wolframite-type indium niobate by AM05 => second-order elastic constant C33 275 GPa, second-order elastic constant C44 66.6 GPa, second-order elastic constant C66 53.1 GPa
scheelite-type BaMoO4 [I41/a] by rVV10 => second-order elastic constant C33 88.7 GPa, second-order elastic constant C44 29.2 GPa, second-order elastic constant C66 36.2 GPa
m-zirconium dioxide by LAK => second-order elastic constant C33 276 GPa, second-order elastic constant C44 73.0 GPa, second-order elastic constant C66 116 GPa
TmPO4 (thulium orthophosphate) [No. 141] by PBE => second-order elastic constant C33 365 GPa, second-order elastic constant C44 77.2 GPa, second-order elastic constant C66 22.4 GPa; vs measured: C44 = 67 GPa (zircon, earlier measurement), C66 = 16 GPa (zircon, earlier measurement)
Cr3Si-type trimolybdenum silicide by revPBE+D3 => second-order elastic constant C33 537 GPa, second-order elastic constant C44 128 GPa, second-order elastic constant C66 128 GPa; vs measured: C44 = 130 GPa (single crystal, nanoindentation)
cubic strontium fluoride [No. 225] by revTPSS => second-order elastic constant C33 119 GPa, second-order elastic constant C44 33.6 GPa, second-order elastic constant C66 33.6 GPa; vs measured: C44 = 31.87 GPa (single crystal, 300 K)
B2 TmZn by SCAN => second-order elastic constant C33 107 GPa, second-order elastic constant C44 53.5 GPa, second-order elastic constant C66 53.5 GPa; vs measured: C44 = 52.2 GPa (300 K)
rock-salt barium monoxide [No. 225] by RPBE => second-order elastic constant C33 98.3 GPa, second-order elastic constant C44 36.1 GPa, second-order elastic constant C66 36.1 GPa; vs measured: C44 = 35.5 GPa (single crystal, 293 K, ultrasonic)
Cd2SiO4 [Fddd] by HSEsol => second-order elastic constant C33 307 GPa, second-order elastic constant C44 25.3 GPa, second-order elastic constant C66 43.9 GPa
ZnTe (zinc telluride) [No. 216] by OFR2 => second-order elastic constant C33 70.0 GPa, second-order elastic constant C44 33.1 GPa, second-order elastic constant C66 33.1 GPa; vs measured: C44 = 31.2 GPa (cubic)
ceria (cerium dioxide) [No. 225] by r2SCAN+D3 => second-order elastic constant C33 369 GPa, second-order elastic constant C44 57.7 GPa, second-order elastic constant C66 57.7 GPa; vs measured: C44 = 60 GPa (Brillouin scattering)
eitelite Na2Mg(CO3)2 by r2SCAN+D4 => second-order elastic constant C33 111 GPa, second-order elastic constant C44 26.8 GPa, second-order elastic constant C66 70.0 GPa
fcc iridium by revPBE => second-order elastic constant C33 568 GPa, second-order elastic constant C44 249 GPa, second-order elastic constant C66 249 GPa; vs measured: C44 = 256 GPa (single crystal, 300 K)
rock-salt tantalum monocarbide by B3LYP => second-order elastic constant C33 688 GPa, second-order elastic constant C44 194 GPa, second-order elastic constant C66 194 GPa; vs measured: C44 = 153 GPa (B1, single crystal, ultrasonics)
rock-salt HfN [Fm-3m] by vdW-DF3-opt2 => second-order elastic constant C33 628 GPa, second-order elastic constant C44 116 GPa, second-order elastic constant C66 116 GPa; vs measured: C44 = 150 GPa (295 K, neutron scattering)
alpha-AgGaO2 [R-3m] by SCAN => second-order elastic constant C33 460 GPa, second-order elastic constant C44 15.1 GPa, second-order elastic constant C66 88.4 GPa